Simulation summary

With a fit to the RPA's screening (on r2SCAN's bands), we obtain for zinc silicate phase IV an inverse range of the screening of 1.40 Å⁻¹.

With r²SCAN, we obtain for 9R perovskite barium metasilicate a static dielectric constant of 23.8. Measurements on BaSiO3 (P212121) find a static permittivity of 11.1 (polycrystal, 92.4% dense, Hakki-Coleman resonator).

With r²SCAN, we obtain for Al8Cu4Tb(310) surface [No. 139] a surface energy of 1.34 J/m2.

With the study of adsorption in HSE06+D4 (starting from r2SCAN's structures), we obtain for the (20-1) surface plane of Nb2O5 (niobium pentoxide) [No. 12] an adsorption energy of OH by HSE06+D4 of 1.797 eV.

Calculations on IrBiO4(100) surface [No. 14] with RPBE yield an adsorption energy of H by RPBE of -1.14 eV, an adsorption energy of OOH by RPBE of 4.259 eV and an adsorption energy of H less that of OOH by RPBE of -5.40 eV.

With r2SCAN+rVV10, we obtain for N2O14S3 [No. 9] a density of 2.32 g/cm³, an energy above competing phases of -44 meV/atom and a cohesive energy of 3.95 eV/atom.

With r2SCAN, harmonic, we obtain for Zn2SrN2 [No. 164] a lowest optical phonon at Γ (negative if imaginary) by r2SCAN of 129 cm⁻¹, a highest phonon at Γ without the LO shift by r2SCAN of 472 cm⁻¹, a lowest phonon among the waves that double the cell (negative if imaginary) by r2SCAN of 87 cm⁻¹, a most imaginary phonon (negative, or 0 if there is none) by r2SCAN of 0 cm⁻¹, a top of the phonon spectrum by r2SCAN of 523 cm⁻¹ and a mean phonon frequency by r2SCAN of 263 cm⁻¹.

With r²SCAN, we obtain for the (10-11) surface of Lu3Fe7Co2 [R-3m] a surface energy of 1.95 J/m2.

Calculations on NpLa2O6(11-1) surface [No. 12] with r²SCAN yield a surface energy of 0.62 J/m2.

With r2SCAN+rVV10, we obtain for RbPbBr3 (rubidium lead bromide) [No. 62] a magnetic moment of 0.00 μB/atom.

Calculations on BeCu2SiTe4 [No. 82] with HSE06 yield a calculated least direct gap of 1.68 eV and a calculated band gap with spin-orbit coupling of 1.15 eV.

With r²SCAN, we obtain for Ni4Ca3Ge4(105) surface [No. 71] (spin-paired calculation) a surface energy of 1.07 J/m2.

Calculations on Rb2Hg3Br8 [Cm] with r2SCAN+rVV10 yield a shear modulus of 4 GPa and a Young's modulus of 12 GPa.

Calculations on the (221) surface of L12 FePd3 [Pm-3m] with r²SCAN yield a work function of 4.65 eV.

With r2SCAN+rVV10, we obtain for A15 IrV3 a volume of 13.3 Å³/atom. Measurements on IrV3 (Pm-3n) find a volume of 13.70 Å³/atom (diffraction).

Calculations on AlMnTa [No. 63] with r²SCAN yield a calculated band gap of 0.00 eV.

With r2SCAN+rVV10, we obtain for La4Te2I3 [No. 164] a calculated band gap of 0.00 eV.

With r²SCAN, we obtain for Bi3Sc4Te [No. 65] a surface energy of the lowest termination of the easiest face of 0.45 J/m² and a work function of the lowest termination of the easiest face of 3.76 eV.

With HSE06, we obtain for LiMg6CrO8 [P4/mmm] a largest atomic moment of 2.47 μB, a magnetisation of 0.00 T and a lead of parallel spins over the best other order of -47 meV per magnetic atom.

With evGW0, we obtain for beta-silver metavanadate [No. 8] a calculated band gap of 3.19 eV.

Calculations on wurtzite-stannite HgCu2GeS4 with r2SCAN+rVV10 yield a density of 5.59 g/cm³, an energy above competing phases of 1 meV/atom and a cohesive energy of 3.55 eV/atom. Experimentally, it has a density of 5.526 g/cm³ (wurtz-stannite, 300 K, X-ray).

Calculations on Nb2CS MAX phase [No. 194] with PBEsol yield a bulk modulus of 216 GPa.

With r²SCAN, we obtain for Sr10MnRu4O20 [I4/m] a density of 5.72 g/cm³, an energy above competing phases of 4 meV/atom, a cohesive energy of 5.38 eV/atom and a states at Fermi level of 0.08 per eV per atom.

Calculations on In2Mg3S6 [No. 12] with r²SCAN yield a bulk modulus of 62 GPa.